Calculated properties

1. Al1 Ga1 O3 [R3c]: PBE0@PBE calculated bandgap 6.42 eV; vs experiment: Al1 Ga1 O3 (alloy, R-3c): band gap 6.45 eV (film, XPS energy-loss onset)
2. C2 Ta1 Ti1 [R-3m], +5.4% shear strain between [11-20] and [0001]: DFT-LDA calculated bandgap 0.00 eV